Computed values

Task: estimate the r²SCAN result for NaInTe2 (space group I4/mcm) (at 1 GPa).
Answer: unit cell dimension a 8.246 angstrom, c-axis length 7.182 angstrom, crystal density 5.345 g/cm3 and average nearest-neighbour interatomic distance 2.988 angstrom
In experiments on NaInTe2 (I4/mcm) at ambient pressure, a = 8.33 Å.

Task: estimate the r²SCAN result for CO2 (space group P6422).
Answer: unit cell dimension a 4.255 angstrom, c-axis length 4.635 angstrom, crystal density 3.017 g/cm3, average nearest-neighbour interatomic distance 1.387 angstrom and shortest interatomic distance involving C 1.387 angstrom
Measurements on CO2 (solid, Pa-3) find a density of 1.56 g/cm³ (solid).

Task: estimate the GGA-PBE result for double perovskite MgLa2TiO6.
Answer: unit cell dimension a 5.580 angstrom, lattice parameter b 5.653 angstrom, c-axis length 9.678 angstrom, crystal density 5.932 g/cm3, average nearest-neighbour interatomic distance 2.076 angstrom and angle between the a and c axes of the conventional cell 125.1 °
Experiment gives MgLa2TiO6 (P21/c) a = 5.564 Å (powder XRD, on the paper's own axes).

Task: estimate the GGA-PBE result for TaNbFe4In2 (space group R-3m, rhombohedral).
Answer: unit cell dimension a 4.329 angstrom, c-axis length 21.21 angstrom, crystal density 10.52 g/cm3, average nearest-neighbour interatomic distance 2.649 angstrom, min. Ta–1NN distance 2.647 angstrom and longest Ta–neighbour distance in the first coordination sphere 2.650 angstrom

Q: What does GGA-PBE give for zinc-blende InSb (-1.2% uniaxial strain along [111])?
A: The unit cell dimension a is 6.622 angstrom, the crystal density is 5.413 g/cm3, the average nearest-neighbour interatomic distance is 2.858 angstrom, the min. Sb–1NN distance is 2.858 angstrom, the longest Sb–neighbour distance in the first coordination sphere is 2.871 angstrom and the mean ε_trans is 0.278 %.
In experiments on unstrained InSb (F-43m), the density is 5.77 g/cm³ (300 K). In experiments on unstrained InSb (cubic, F-43m), a = 6.48 Å.

Task: estimate the LDA result for ScIn4GaN6 (space group P3m1, trigonal) (+0.5% biaxial strain in the (0001) plane).
Answer: unit cell dimension a 3.471 angstrom, c-axis length 16.45 angstrom, crystal density 6.368 g/cm3, average nearest-neighbour interatomic distance 2.074 angstrom, min. In–1NN distance 2.123 angstrom and longest In–neighbour distance in the first coordination sphere 2.172 angstrom

Task: estimate the GGA-PBEsol result for Pt2GeSi (space group Pmc21).
Answer: unit cell dimension a 3.658 angstrom, lattice parameter b 6.012 angstrom, c-axis length 5.659 angstrom, crystal density 13.10 g/cm3, average nearest-neighbour interatomic distance 2.435 angstrom and min. Ge–1NN distance 2.494 angstrom

Task: estimate the GGA-PBE result for Y6ScGaN8 (space group C2/m, monoclinic) (-1% uniaxial strain along [001]).
Answer: unit cell dimension a 22.12 angstrom, lattice parameter b 3.393 angstrom, c-axis length 5.871 angstrom, crystal density 5.760 g/cm3, average nearest-neighbour interatomic distance 2.363 angstrom and min. Y–1NN distance 2.370 angstrom

Q: What does GGA-PBEsol give for HfSiC2 (space group R3m, rhombohedral)?
A: The unit cell dimension a is 3.279 angstrom, the c-axis length is 16.69 angstrom, the crystal density is 7.392 g/cm3 and the average nearest-neighbour interatomic distance is 1.963 angstrom.

Q: What does GGA-PBE give for MoTa2VO8 (space group Cm)?
A: The unit cell dimension a is 12.27 angstrom, the lattice parameter b is 4.011 angstrom, the c-axis length is 6.728 angstrom, the crystal density is 6.661 g/cm3, the average nearest-neighbour interatomic distance is 1.927 angstrom and the angle between the a and c axes of the conventional cell is 106.5 °.

Q: What does PBE+U give for GeNi4O7 (space group P63)?
A: The unit cell dimension a is 7.761 angstrom and the c-axis length is 4.818 angstrom.

Task: estimate the GGA-PBE result for GeSi2N4 (space group P2_1/m, monoclinic) (+1.6% biaxial strain in the (001) plane).
Answer: unit cell dimension a 7.938 angstrom, lattice parameter b 3.042 angstrom, c-axis length 7.810 angstrom, crystal density 3.771 g/cm3, average nearest-neighbour interatomic distance 1.769 angstrom and min. Ge–1NN distance 1.848 angstrom